Calculated properties

crystal, space group, system, experiment, method, result
cubic Zr3GeO8, "P-43m, cubic", -, Zr3GeO8 (I-42m): volume = 10.91 Å³/atom (diffraction), r2SCAN meta-GGA, average volume per atom 10.8 Å^3/atom
Au4InSb3, Cmmm, -, -, r2SCAN+rVV10, "second-highest principal plasma energy divided by the highest 0.94; total solar absorptance of a smooth, flat surface 16 %; daylight transmittance at a film thickness of 10 nm 15 %; plasmonic figure of merit −ε′/ε″ at 633 nm 1.29; optical reflectivity at a wavelength of 633 nm 80 %; difference in reflectivity between polarization directions at a wavelength of 633 nm 3 points"
MnVO4, Imma, -, -, r2SCAN meta-GGA, net magnetization 0.00 μB per atom
trigonal Ga2SeS, "P-3m1, trigonal", -, "Ga2SeS (alloy, P63/mmc): electronic permittivity = 6.21 (single-oscillator fit of optical refractive index)", r2SCAN meta-GGA, high-frequency dielectric constant ε∞ 6.33
tetragonal VMo2O6 (vanadium molybdenum oxide), "P42/mnm, tetragonal", -, -, HSE06 hybrid DFT, calculated Eg 0.32 eV
tetragonal La2Ni4ZnSi3 (lanthanum nickel zinc silicide), "P4mm, tetragonal", -, -, r2SCAN meta-GGA, ρ 6.64 g/cm^3; energy above the lowest-energy combination of other phases 38 meV/atom; cohesive energy 4.83 eV atom⁻¹; electronic density of states at the Fermi level N(EF) 0.70 per eV per atom
orthorhombic Ba-Pt-Bi compound Ba3Pt4Bi4, "Imm2, orthorhombic", -, -, r2SCAN+rVV10, shear modulus 17 GPa; E-modulus 48 GPa
orthorhombic K2MnS2 (potassium manganese sulfide), "Ibam, orthorhombic", -, -, r2SCAN+rVV10, bulk elastic modulus 30 GPa
monoclinic ZnTlAsO4, "P21, monoclinic", -, -, "r2SCAN, of the electrons alone, at long wavelengths", birefringence 0.007; refr. index 1.882
YNi2Ge2, I4/mmm, -, -, "r2SCAN, with independent particles", film extinction coefficient at 248 nm 1.95; 248 nm refractive index (RI) of the film 2.38
rhombohedral MgNi4O8 (magnesium nickel oxide), "R-3m, rhombohedral", temperature: 300, -, HSE06 hybrid DFT, "τ_4ph⁻¹/τ_tot⁻¹ for heat-carrying phonons at T = 300 K (HSE06, Boltzmann equation) 3.0 %; Λ50 at 300 K (phonon BTE, HSE06) 74.1 nm"
MgZn4Te5, I-4, -, -, r2SCAN+rVV10, bulk elastic modulus 49 GPa
monoclinic Sc5GeSe5, "C2/m, monoclinic", -, -, r2SCAN+rVV10, average volume per atom 21.9 Å^3/atom
orthorhombic GaCdSbTe, "Pca21, orthorhombic", (3 2 0) surface, -, r2SCAN+rVV10, surface energy 0.45 J m-2
orthorhombic Mg-Ag compound Mg8Ag, "Cmcm, orthorhombic", -, -, r2SCAN meta-GGA, average volume per atom 21.2 Å^3/atom
trigonal Yb-Mg-Bi compound YbMg2Bi2, "P-3m1, trigonal", -, -, r2SCAN meta-GGA, formation energy -0.65 eV atom⁻¹